First-principles data

Ta-Mo compound TaMo₃ (P4/mmm, No. 123)
functional: PET-MAD-S 1.6 (machine-learned potential)
atomic volume: 16.2 A^3/atom

TaPO₅ (C2/c, No. 15)
functional: LAK
atomic volume: 12.6 A^3/atom
lab value: TaPO5 (P21/c): volume 14.08 Å³/atom (diffraction)

TaSbO₅ (I4mm, No. 107), at p = 20 GPa
functional: optB86b-vdW
remark: doubtful
directional harmonic mean hole mass ⟨1/mh*⟩⁻¹: 1.478 mₑ

Rh-Cu-Al compound RhCuAl₄ (P4/mmm, No. 123), at p = 2.5 GPa
functional: DFT (r2SCAN)
atomic volume: 16.1 A^3/atom

Sr-Zn compound SrZn₁₃ (Fm3̄c, No. 226), -3% (001) biaxial strain
functional: DFT (PBEsol)
mass density: 7.515 g/cc
mean nearest-neighbour distance: 2.521 Å
shortest Zn nearest-neighbour distance: 2.443 Å
maximum first-shell Zn–neighbour separation r_max: 2.961 Å
out-of-plane strain ε⊥ for the (001) orientation: 1.501 %

Ga₄NPAs₂ (Amm2, No. 38), Imm2-ordered, unlike-pair fraction 50%
functional: DFT (PBEsol)
atomic volume: 18.9 A^3/atom

MoWN2 (Pmm2)
functional: DFT (PBE)
remark: doubtful: it includes the strain energy of another functional's geometry
formation energy: -0.21 eV/atom

HfTeO4 (Cmmm)
functional: SevenNet-l3i5 (machine-learned potential)
lowest optical phonon frequency at Γ (imaginary shown as negative): -296.1 cm^-1

copper tin oxide CuSnO₂ (Pmm2, No. 25)
functional: rev-vdW-DF2
atomic volume: 16.1 A^3/atom

AlGa₅P₅As (Cm, No. 8), at p = 0.5 GPa
functional: DFT-LDA
maximum first-shell As–neighbour separation r_max: 2.431 Å
ΔV/V0: -0.605 %

Ni-Cu compound NiCu₅ (C2/m, No. 12), -2% (001) biaxial strain
functional: TPSS
average DOS within approximately ±0.2 eV of the Fermi level: 0.400 states/eV per atom

tin zinc selenide SnZnSe₂ (P3m1, No. 156)
functional: DFT (PBEsol)
formation energy: -0.39 eV/atom

MoAl5 (P6322)
functional: rSCAN
atomic volume: 15.1 A^3/atom
lab value: volume 15.43 Å³/atom (diffraction)

BAs (P-6m2)
functional: GFN1-xTB (tight binding)
atomic volume: 17.4 A^3/atom
lab value: BAs (F-43m): volume 13.63 Å³/atom (diffraction)

Mn-Al-Bi compound Mn₂AlBi (Pmn2₁, No. 31)
functional: LAK
net magnetic moment μ: 1.79 Bohr magnetons per atom

MnFeCoSn (F-43m), -2.25% uniaxial strain along [110]
functional: PET-OMat-S (machine-learned potential)
atomic volume: 13.2 A^3/atom

Al₂InPAs₂ (Imm2, No. 44), +1.2% (010) biaxial strain
functional: DFT (PBE)
remark: without LO-TO splitting
highest phonon wavenumber at q = 0 (without LO–TO splitting): 408 cm^-1

ordered Hf₀.₂₅Zr₀.₇₅C (Pm3̄m, No. 221), under biaxial strain of +2.4% in the (110) plane, other dimensions fixed
functional: PET-OMat-S (machine-learned potential)
total energy per atom referenced to zero strain: 24.11 meV per atom
half-trace of the in-plane stress tensor (compression negative): 11.55 GPa

mercury monoxide (P3₂21, No. 154), uniaxially strained by +1.5% along [11̄00]
functional: r²SCAN+D3(BJ)-ATM
calculated direct gap Eg,dir: 1.829 eV

WSSe, two-dimensional (2D) nanosheet
functional: DFT (PBE)
unit cell dimension a: 3.251 Å
mean nearest-neighbour distance: 2.465 Å
height difference Δz between the highest and lowest atoms: 3.252 Å
shortest W nearest-neighbour distance: 2.427 Å
maximum first-shell W–neighbour separation r_max: 2.542 Å

gallium aluminum antimonide GaAl₂Sb₃ (P3m1, No. 156), uniaxially strained by +2.4% along [0001]
functional: HSE06@PBE
calculated band gap Eg: 0.90 eV

ordered In₀.₅Al₀.₅P₀.₅Sb₀.₅ (R3m, No. 160), -2% (0001) biaxial strain
functional: DFT-LDA
lowest optical phonon frequency at Γ (imaginary shown as negative): 50.76 cm^-1

Ca4SeTe3 (P-4m2)
functional: PBE+D3
effective mass of electrons: 0.28 mₑ

tantalum titanium vanadium oxide TaTiV₂O₈ (Cm, No. 8), under biaxial strain of -3% in the (001) plane, other dimensions fixed
functional: DFT (PBEsol)
largest local magnetic moment (spin contribution): 0.979 Bohr magnetons
half-trace of the in-plane stress tensor (compression negative): -16.32 GPa

Ta4Co6RhCu (Cm), at 4.5 GPa
functional: DFT (PBEsol)
atomic volume: 12.5 A^3/atom

HfSiC2 (P-4m2)
functional: r²SCAN+rVV10
lowest optical phonon frequency at Γ (imaginary shown as negative): 225.9 cm^-1

gallium aluminum arsenide GaAl₂As₃ (Imm2, No. 44), at p = 4.5 GPa
functional: DFT (PBEsol)
atomic volume: 21.6 A^3/atom

Mg3CoF8 (Cmmm), +2% biaxial strain in the (100) plane
functional: DFT (PBEsol)
maximum first-shell F–neighbour separation r_max: 2.078 Å
out-of-plane strain ε⊥ for the (100) orientation: -0.835 %

Nb2CN (R-3m), +1.2% biaxial strain in the (0001) plane
functional: DFT-LDA
out-of-plane strain ε⊥ for the (0001) orientation: -1.170 %

iridium platinum nickel silicide IrPt₂NiSi₄ (Pm, No. 6)
functional: MACE-MPA-0 (machine-learned potential)
G_VRH: 78.69 GPa
VRH Young's modulus: 206.4 GPa

lithium beryllium germanide LiBe₂Ge₂ (P4/nmm, No. 129)
functional: DFT-LDA
atomic volume: 13.8 A^3/atom

GeSiO4 (P63), -0.5% biaxial strain in the (0001) plane
functional: DFT (PBE)
effective mass of electrons: 0.55 mₑ